Simulation summary

Compound & Symmetry & Case & Method & Remark & Result & measured \\
\hline
HfSe2 & - & 2D sheet, 180°-twisted bilayer, Se-on-Se stacking & PBE+D3(BJ) & - & IP 6.12 eV & - \\
ordered Mo0.5W0.5GeSi & P4mm, tetragonal & 1:1 superlattice & GGA-PBE & - & average DOS within approximately ±0.4 eV of the Fermi level 0.203 states/eV per atom & - \\
Zn3Cd3S2Se2Te2 & Pm & 1 + 1 superlattice & revPBE & doubtful: it includes the strain energy of another functional's geometry & formation energy -0.57 eV/atom & - \\
MgCdZn2O4 & P4/mmm & 2 + 2 superlattice & SevenNet-l3i5 (machine-learned potential) & - & V/N 11.1 A^3/atom & - \\
ordered SnSe0.5S1.5 & C2, monoclinic & - & GGA-PBEsol & - & formation energy -0.30 eV/atom & - \\
SnO2 & - & 2D sheet, 180°-twisted bilayer, O-on-O stacking & PBE+D3(BJ) & - & a 3.213 Å; average distance from each atom to its closest neighbor 2.115 Å; vertical distance between the top and bottom atoms 7.238 Å; center-to-center interlayer distance 5.203 Å & - \\
ordered Sr0.5Ca0.5FeO2 & P4/mmm, tetragonal & 1:1 superlattice & PET-OMat-S (machine-learned potential) & - & Hill-averaged shear modulus G_H 52.43 GPa; VRH Young's modulus 133.2 GPa; second-order elastic constant C11 220.6 GPa; second-order elastic constant C12 115.3 GPa; second-order elastic constant C13 24.71 GPa; second-order elastic constant C33 149.6 GPa & - \\
ordered Cd0.25Mg0.75Se0.5S0.5 & Pm, monoclinic & 2:2 superlattice & PET-MAD-S 1.6+D3(BJ) (machine-learned potential) & - & formation energy -1.39 eV/atom & - \\
Cs2SnGeBr6 & P4/mmm & 1 + 1 superlattice & r²SCAN & doubtful: the gap is so narrow that the bands may be inverted & hole effective mass (harmonic mean over directions) 0.045 m_0 & - \\
Cd4S2TeSe & P-4m2 & 1 + 1 superlattice & PBE+D3(BJ) & doubtful: it includes the strain energy of another functional's geometry & formation energy -0.54 eV/atom & - \\
CoPt2Ni & Pmmm, orthorhombic & - & GGA-PBEsol & - & formation energy -0.09 eV/atom & - \\
BiSbSe3 & - & sheet, two layers, parallel, Se over Sb & vdW-DF-C09 & doubtful & E_vac − E_CBM 4.93 eV & - \\
BiSbSTe2 & - & 2D sheet, parallel-stacked bilayer, Te on top of Te & r2SCAN+D3(BJ) & doubtful & IP 6.21 eV & - \\
anti-K2NiF4-type Ca4As2O & - & - & PW91 & doubtful: it includes the strain energy of another functional's geometry & formation energy -1.85 eV/atom & - \\
YTaGe2 & Pmc21, orthorhombic & - & MACE-MPA-0 (machine-learned potential) & - & Hill-averaged shear modulus G_H 62.76 GPa; VRH Young's modulus 162.3 GPa; maximum zone-centre vibrational frequency of the computational cell 241.3 cm-1; VRH Poisson's ratio 0.293; polycrystalline P-wave velocity 4.892 km/s; aggregate shear-wave velocity V_S 2.648 km/s & - \\
LaAg2 & P6/mmm, hexagonal & - & r2SCAN+D3(BJ) & - & V/N 23.9 A^3/atom & - \\
ordered Mo0.5W0.5N & P3m1, trigonal & 2:2 superlattice & r²SCAN & - & average DOS within approximately ±0.4 eV of the Fermi level 0.340 states/eV per atom & - \\
Hg2Zn2TeSSe2 & R3m & 1 + 1 superlattice & Stillinger-Weber (force field) & - & bulk modulus K 67 GPa & - \\
KLaTiRuO6 & P4/mmm, tetragonal & 2:2 superlattice & MACE-MPA-0 (machine-learned potential) & - & second-order elastic constant C44 71.72 GPa; VRH Poisson's ratio 0.313; polycrystalline P-wave velocity 6.926 km/s; aggregate shear-wave velocity V_S 3.611 km/s; Debye temperature from elastic wave velocities 518.5 K & - \\
cubic SrZrO3 & - & - & LAK & doubtful: it includes the strain energy of another functional's geometry & formation energy -3.61 eV/atom & SrZrO3 (Pnma): formation enthalpy -1778.2 kJ/mol, or -3.686 eV/atom (298 K) \\
cubic Laves phase MgZn2 & - & - & vdW-DF2 & doubtful: it includes the strain energy of another functional's geometry & formation energy -0.14 eV/atom & MgZn2 (P63/mmc): formation enthalpy -32.7 kJ/mol (298 K, tin solution calorimetry) \\
MnFeS2O8 & Amm2, orthorhombic & 2:2 superlattice & GGA-PBE & - & V/N 12.3 A^3/atom & - \\
ordered Ti2PI0.5Br0.5 & P-6m2, hexagonal & 1:1 superlattice & GGA-PBE & - & D_calc 5.316 g/cc; average distance from each atom to its closest neighbor 2.573 Å; a 3.443 Å; c-axis lattice parameter 14.00 Å; mean Br–neighbor distance (6 nearest neighbors) 2.768 Å; mean I–neighbor distance (6 nearest neighbors) 2.867 Å & - \\
BiSbSe2Te & - & 2D sheet, parallel-stacked bilayer, Se on top of Se & MACE-MPA-0+D3(BJ) (machine-learned potential) & - & interlayer binding energy of the bilayer 0.201 J m-2 & - \\
HfVAl2Sb2 & F222, orthorhombic & - & GGA-PBE & - & V/N 19.1 A^3/atom & - \\
V6NiSi & Pm-3, cubic & 1:1 superlattice & LDA & doubtful: it includes the strain energy of another functional's geometry & formation energy -0.32 eV/atom & - \\
ZnTiCSe & Pmm2, orthorhombic & - & PET-MAD-S 1.6 (machine-learned potential) & - & V/N 17.3 A^3/atom & - \\
FeCoB2 & Pmn21, orthorhombic & - & PET-OMat-S (machine-learned potential) & - & V/N 7.9 A^3/atom & - \\
Bi2SeTe2 & - & sheet, two layers, turned 180°, Te over Se & LDA & doubtful & E_vac − E_CBM 5.27 eV & - \\
CeHfO4 & P4/mmm, tetragonal & 1:1 superlattice & MACE-MPA-0+D3(BJ) (machine-learned potential) & - & bulk modulus K 222 GPa & - \\
SnS2 & - & 2D sheet & MS2 & - & calculated band-gap energy 1.97 eV & - \\
ordered Ta1.5Nb1.5Sb & R32, rhombohedral & 1:1 superlattice & PBEsol+SOC & - & calculated band-gap energy 0.00 eV & - \\